Computed values

With PBE0@PBE, we obtain for β-GaAlO3 (C2/m) a calculated direct band gap of 5.571 eV. In the lab, GaAlO3 (alloy, R-3c) shows a band gap of 6.45 eV (film, XPS energy-loss onset).
With SevenNet-0 (machine-learned potential), we obtain for CaTl2Si2 (#99) (+0.5% equibiaxial strain in (110)) a cell volume per atom of 31 Å³/atom.
With MACE-MPA-0 (machine-learned potential), we obtain for Ta2HfNbCo6Ge2 (#156) a min. optical phonon freq. at Γ (imag. as negative) of 62.62 1/cm.
With DFT-PBEsol, we obtain for MnS (manganese sulfide) (#194) a mean Fermi velocity ⟨vF⟩ of 2.718 10⁵ m/s and a maximum spin magnetic moment on a single atom of 3.028 μ_B. As measured, MnS (α, Fm-3m) has an ordered moment of 5 μB (for Mn, low temperature, neutron diffraction).
With rVV10, we obtain for rutile germanium dioxide (remark: doubtful: it includes the strain energy of another functional's geometry) an enthalpy of formation of -1.7 eV atom⁻¹. Experiment gives it a formation enthalpy of -580.2 kJ/mol, or -2.0045 eV/atom (crII, 298.15 K).
Calculations on orthorhombic barium titanate (+1.5% biaxial (001) strain at constant perpendicular cell length) with rigid-ion Morse (force field) (remark: doubtful) yield a total energy per atom referenced to zero strain of 6.905 meV atom⁻¹ and a direction-averaged in-plane stress σip (positive for tension) of 5.535 GPa.
With DFT (LDA), we obtain for Si3V2CN4 (#166) a calculated density of 4.899 g/cm^3, an average nearest-neighbour interatomic distance of 1.903 Å, an a of 2.849 Å, a unit-cell parameter c of 36.76 Å and an average Si-site bond length (6 nearest neighbors) of 1.992 Å.
With DFT (LDA), we obtain for InGa2As2Sb (Imm2) (remark: doubtful) a shear modulus (VRH average) of 34.36 GPa, a Hill-averaged Young's modulus of 86.86 GPa, a Voigt-Reuss-Hill Poisson ratio ν_VRH of 0.264, an estimated Vickers hardness (empirical correlation) of 5.189 GPa, an isotropic aggregate VP of 4.351 km/s and a speed of sound (shear waves, polycrystal) of 2.464 km/s.
With MACE-MPA-0 (machine-learned potential), we obtain for SrScZnTaO6 (F-43m) an enthalpy of formation of -2.5 eV atom⁻¹.
Calculations on Fe3Co3PtNi5 (#6) (ε_[001] = -1.2%, uniaxial) with DFT-PBEsol yield a magnetization M of 1.4 μB per atom.
Calculations on In2AlAs3 (I-4m2) with PET-OMat-S (machine-learned potential) (remark: without LO-TO splitting) yield a highest phonon wavenumber at q = 0 (without LO–TO splitting) of 332 1/cm.
With DFT (LDA), we obtain for NaCl-type aluminum antimonide a cell volume per atom of 23 Å³/atom. Experiment gives AlSb (F-43m) a volume of 28.86 Å³/atom (diffraction).